{"formula": "Ga2SiBr6", "sg": "P-1, triclinic", "xc": "r²SCAN+D4", "volume [Å³ per atom]": 34.3}
{"formula": "α-ZrNI", "sg": "Pmmn", "xc": "DFT-HSE06", "theoretical energy gap [eV]": 2.20}
{"formula": "beta-trimagnesium diarsenide", "sg": "P-3m1, trigonal", "xc": "DFT-r2SCAN", "volume [Å³ per atom]": 21.2, "experimental value": "Mg3As2 (Pn-3m): volume 22.70 Å³/atom (diffraction)"}
{"formula": "cesium manganese trifluoride", "sg": "P63/mmc, hexagonal", "xc": "r²SCAN+U", "crystal density [g/cm3]": 4.24, "energy relative to competing phases [meV/atom]": 65}
{"formula": "Cs2Ni2(TeO3)3", "sg": "R3m, rhombohedral", "xc": "r²SCAN+U", "theoretical energy gap [eV]": 3.46}
{"formula": "Mn2P", "sg": "F-43m", "xc": "DFT-r2SCAN", "crystal density [g/cm3]": 5.48, "energy relative to competing phases [meV/atom]": 205, "cohesive energy E_c [eV per atom]": 3.63, "electronic DOS g(E_F) [per eV per atom]": 0.36, "experimental value": "Mn2P (phase not stated): density 6.32 g/cm³ (hexagonal)"}
{"formula": "LiLuSn", "sg": "P63mc, hexagonal", "xc": "DFT-r2SCAN", "crystal density [g/cm3]": 7.63, "energy relative to competing phases [meV/atom]": -65, "cohesive energy E_c [eV per atom]": 3.72, "electronic DOS g(E_F) [per eV per atom]": 0.19}
{"formula": "Mn2SiO4", "sg": "Fddd", "xc": "DFT-HSE06", "theoretical energy gap [eV]": 3.64}